First-principles data

indium gallium aluminum nitride (In3GaAl2N6) [Cm, No. 8], -2% [100] uniaxial strain | PET-OMat-S (machine-learned potential) | volume per atom 13.3 Å³/atom
high quartz (O2Si) | r2SCAN meta-GGA | volume per atom 13.7 Å³/atom [measured: volume = 13.23 Å³/atom (diffraction)]
SnSi2Ge3 [I-4m2] | PET-MAD-S 1.6 (machine-learned potential) | volume per atom 23.7 Å³/atom
AlB2-type B2Y, (0001)-plane biaxial strain: -2% | r2SCAN meta-GGA | volume per atom 11.8 Å³/atom [measured: unstrained B2Y (P6/mmm): volume = 11.98 Å³/atom (diffraction)]